Simulation summary

[PBEsol] Sr2H2ClBr [P4mm, #99], +2.25% shear deformation between [110] and [001]: wavenumber of the lowest-lying optical phonon at the Brillouin zone centre (negative if imaginary) = 90.55 cm⁻¹
[SevenNet-l3i5+D3(BJ) (machine-learned potential)] ZnCdCs2O3 [Pc, #7], under biaxial strain of +1% in the (100) plane: volume = 19.4 A^3/atom
[PET-OMat-S (machine-learned potential)] Al4CuNi2Co [Pmmm, #47] (remark: without LO-TO splitting): top zone-centre optical mode = 360 cm⁻¹
[r2SCAN] Ta2ScLaO8 [Cm, #8] (remark: doubtful: it includes the strain energy of another functional's geometry): formation energy per atom = -3.41 eV/atom
[rev-vdW-DF2] Ge4S2SeTe [Pm, #6], under biaxial strain of -1% in the (001) plane (remark: doubtful): lattice constant a = 4.434 angstrom, longest Te–neighbour distance in the first coordination sphere = 3.388 angstrom
[PET-MAD-S 1.6 (machine-learned potential)] 3R-silver indium oxide, ε_biax = +1% in the (0001) plane, all other strains zero: strain energy = 2.173 meV per atom, direction-averaged in-plane stress σ_ip (positive for tension) = 2.304 GPa
[HSE06@PBE] ordered SnS1.25Se0.75 [Cm, #8]: calculated energy band gap = 1.25 eV; vs measured: SnS1.25Se0.75 (alloy, P-3m1): optical gap = 1.71 eV (300 K, piezoreflectance)
[SCAN] CSi13 [R3, #146]: formation energy per atom = 0.05 eV/atom
[PBE] FeLaS3 [R3m, #160], at 3 GPa: volume = 18.7 A^3/atom
[PBE] β-silicon nitride [P63/m, #176], at 9 GPa: electron effective mass = 0.50 m₀; vs measured: Si3N4 (amorphous): electron mass = 0.5 m_e (film, approximate value)
[PBEsol0] Cd5STe4 [R3m]: calculated energy band gap = 1.71 eV
[PBEsol] TiZrBa2O6 [Fm-3m, #225], under biaxial strain of +1% in the (001) plane: calculated energy band gap = 2.29 eV; vs measured: unstrained TiZrBa2O6 (alloy, Pm-3m): band gap = 3.3 eV (diffuse reflectance)
[PBEsol] Cu5AuCl6 [P3m1, #156]: formation energy per atom = -0.33 eV/atom
[RPBE] ordered Mg0.75Zn0.25S [Pm-3m, #221]: wavenumber of the lowest-lying optical phonon at the Brillouin zone centre (negative if imaginary) = 21.94 cm⁻¹
[PBE] TaBiLaKO6 [P4mm, #99]: electron effective mass = 0.38 m₀
[PBE] InAlSc8N10 [R-3m, #166], at 9 GPa: lattice constant a = 3.148 angstrom, unit cell dimension c = 76.42 angstrom, crystal density = 4.872 g/cm^3, average nearest-neighbor distance = 2.209 angstrom, minimum first-shell distance around Sc = 2.200 angstrom, longest Sc–neighbour distance in the first coordination sphere = 2.231 angstrom
[PBEsol] Al5CuNiPt2 [P3m1, #156], at 1.5 GPa: D(E) averaged from about 0.2 eV below to about 0.2 eV above E_F = 0.494 states/eV per atom
[PBEsol] M′-neodymium tantalate, under biaxial strain of -1% in the (010) plane: longest Ta–neighbour distance in the first coordination sphere = 2.158 angstrom, relative change in the (010) interplanar spacing = 1.022 %
[LDA] rocksalt barium sulphide [Fm-3m, #225]: total (electronic + ionic) dielectric constant = 14.2; vs measured: static permittivity = 11.3
[r2SCAN] MgHgS2 [R3m] (remark: doubtful: it includes the strain energy of another functional's geometry): formation energy per atom = -0.91 eV/atom
[MACE-MPA-0 (machine-learned potential)] AlCoRhTi [P4mm, #99]: G_VRH = 76.79 GPa, Young's modulus (Voigt–Reuss–Hill average) = 203.0 GPa, c11 = 256.7 GPa, c12 = 170.8 GPa, c13 = 143.3 GPa, c33 = 281.2 GPa
[Stillinger-Weber (force field)] ordered HgSe0.5Te0.5 [P3m1, #156], in the Cd2SeTe lattice (remark: without LO-TO splitting): top zone-centre optical mode = 207 cm⁻¹
[PBE] NbCrGe [P-62m], +4.5% uniaxial strain along [0001]: calculated energy band gap = 0.00 eV
[HSE06@PBE] wurtzite aluminum antimonide [P63mc, #186], under biaxial strain of -3% in the (0001) plane: calculated energy band gap = 1.40 eV; vs measured: unstrained AlSb (zincblende, F-43m): band gap = 1.63 eV